{"formula": "Hg2SSe", "sg": "P3m1", "case": "-1.2% isotropic strain within the (0001) plane", "xc": "DFT-PBEsol", "atomic volume [Å3/atom]": 26.9}
{"formula": "N5Nb3Ta2", "sg": "P-6m2", "case": "+1.6% isotropic strain within the (0001) plane", "xc": "PET-OMat-S (machine-learned potential)", "E_strained − E_unstrained [meV atom⁻¹]": 12.35, "average in-plane stress (tensile positive) [GPa]": 10.84}
{"formula": "R8 Ge", "sg": "R-3", "xc": "PET-OMAD-S (machine-learned potential)", "bulk modulus B [GPa]": 58, "measured": "Ge (Fd-3m): bulk modulus = 77.2 GPa (isothermal)"}
{"formula": "SnTeTi", "sg": "P3m1", "xc": "DFT-PBE", "remark": "without LO-TO splitting", "highest optical phonon frequency at Γ [cm⁻¹]": 273}
{"formula": "H4Li2Pd", "sg": "I4/mmm", "case": "+3% isotropic strain within the (001) plane", "xc": "HSE06@PBE", "computed bandgap [eV]": 2.46}
{"formula": "AlGaN4Sc2", "sg": "P4/mmm", "xc": "DFT-PBE", "computed Eg^dir [eV]": 0.711}
{"formula": "Fe3GaO6", "sg": "R3", "case": "+1% isotropic strain within the (0001) plane", "xc": "mBJ", "net spin moment [Bohr magnetons per atom]": 0.50}
{"formula": "zinc-blende FeN", "sg": "F-43m", "xc": "DFT-r2SCAN", "remark": "doubtful", "near-Fermi-level density of states (DOS, window half-width ≈ 0.2 eV) [states/eV per atom]": 0.550, "mean Fermi velocity ⟨vF⟩ [10⁵ m/s]": 4.074}
{"formula": "BaCaO6SnTi", "sg": "I-4", "xc": "DFT-PBEsol", "remark": "doubtful", "orientationally averaged effective hole mass (harmonic average) [m_0]": 2.668}
{"formula": "Ag2AuPd", "sg": "Pmm2", "case": "(001) biaxial strain, ε∥ = -3%, ε⊥ = 0", "xc": "DFT-PBE", "remark": "doubtful: the k-mesh, or the interpolation on it, may be too coarse", "near-Fermi-level density of states (DOS, window half-width ≈ 0.2 eV) [states/eV per atom]": 0.286, "mean Fermi velocity ⟨vF⟩ [10⁵ m/s]": 9.683}
{"formula": "Ge5Mn3O14Rb2", "sg": "P1", "xc": "PBE+U", "net spin moment [Bohr magnetons per atom]": 0.21}
{"formula": "TiCoNiAl", "sg": "P4mm", "xc": "PET-OMat-S (machine-learned potential)", "formation energy per atom [eV/atom]": -0.52}
{"formula": "TaWC2", "sg": "P4/mmm", "case": "-1.2% biaxial strain in the (001) plane", "xc": "DFT-PBEsol", "remark": "without LO-TO splitting", "highest optical phonon frequency at Γ [cm⁻¹]": 633}
{"formula": "LaZrBr2", "sg": "R3m", "case": "+1% biaxial strain in the (0001) plane, other dimensions held", "xc": "DFT (LDA)", "mean Fermi velocity ⟨vF⟩ [10⁵ m/s]": 1.048, "E_strained − E_unstrained [meV atom⁻¹]": 1.694, "average in-plane stress (tensile positive) [GPa]": 0.862}
{"formula": "Hf3Cr2Ga6", "sg": "Pmmn", "xc": "DFT-PBE", "highest spin moment of any atom [μB]": 0.000}
{"formula": "cubic CoLaO3", "sg": "Pm-3m", "xc": "WC", "atomic volume [Å3/atom]": 10.9, "measured": "volume = 11.15 Å³/atom (diffraction)"}